With PBEsol, we obtain for the chalcopyrite MgN₂Si (110) surface (I4̄2d) (4.9 Å slab) an electron affinity χ of 3.04 eV.

With PBE, we obtain for a neutral Zr vacancy (site 2 of 4) in Zr8CN7 (P-1) (32-atom cell) a mean outward relaxation of the nearest neighbours around the defect of 0.103 Å and a largest host-atom relaxation distance of 0.108 Å.

With SCAN, we obtain for C substituting for N (site 8 of 8) in Si5GeN8 (Pm) (6.25% C) a calculated widest gap in the density of states around EF of 2.827 eV and a calculated energy separation between the highest filled and lowest empty states of 1.192 eV.

Calculations on AlAs₂In₂P (Cm) with PBE yield a calculated widest gap in the density of states around EF of 0.458 eV and a calculated energy separation between the highest filled and lowest empty states of 0.458 eV.

With r²SCAN+D3(BJ), we obtain for Janus SSeSn a V/N of 24.6 Å3/atom.

With PBE0@PBE, we obtain for the HfO₄Zr (010) surface (P2₁/m) (7.2 Å slab) an electron affinity χ of 1.09 eV.

With PBE, we obtain for BaCd₂P₂ (P3̄m1) a lattice parameter a of 4.453 Å and a c-axis length of 7.609 Å. In experiments on it, a = 4.402 Å (powder, Guinier X-ray diffraction).

Calculations on a neutral Mn-on-Rh antisite in LiMnRhO4 (Imma) (28-atom cell) with PBEsol+U yield a total spin moment per cell of 16 Bohr magnetons and a largest on-site spin moment of 3.292 Bohr magnetons.

With PET-OMat-S+D3(BJ) (machine-learned potential), we obtain for Ga2TeSe (P3m1) a V/N of 27.1 Å3/atom.

Calculations on the neutral vacancy in face-centered cubic Hf (27-atom supercell, elemental reference states) with PBE yield an E_form of 2.02 eV. Measurements on Hf (α (hcp), P63/mmc) find a vacancy formation energy of 2.45 eV.

With PBEsol, we obtain for an arsenic dopant on a sulfur site in BaPbS₂ (R3̄m) (1 out of 14) a lattice parameter a of 4.361 Å, a c-axis length of 21.15 Å, a mean distance between the dopant and its 6 nearest neighbours of 3.085 Å and a per-atom volume change ΔV/V0 of 0.402 %.

With r2SCAN, we obtain for C15 CaAl2 (Fd-3m) a lattice parameter a of 7.980 Å. In the lab, it shows a = 8.038 Å (Cu2Mg type).

Calculations on rutile HfO2 (P42/mnm) with r2SCAN (remark: doubtful: it includes the strain energy of another functional's geometry) yield a ΔEf of -3.89 eV/atom. Experimentally, HfO2 (monoclinic, P21/c) has a formation enthalpy of -1113 kJ/mol (298 K).

With EAM (force field), we obtain for the (010) surface of Fe3Co (Cmmm) (7.9 Å film) a surface energy of 1.60 J m-2.

With r2SCAN, we obtain for CsHgSe₃Y (Cmcm) an effective mass of electrons of 0.27 m_0.

Calculations on the simple cubic Ge (111) surface (Pm3̄m) (7.7 Å slab) with WC yield an E_vac − EF of 4.68 eV. When Ge (Fd-3m) is measured, the work function is 4.8 eV (single crystal, (111) face, 300 K, cleaved surface, photoelectric).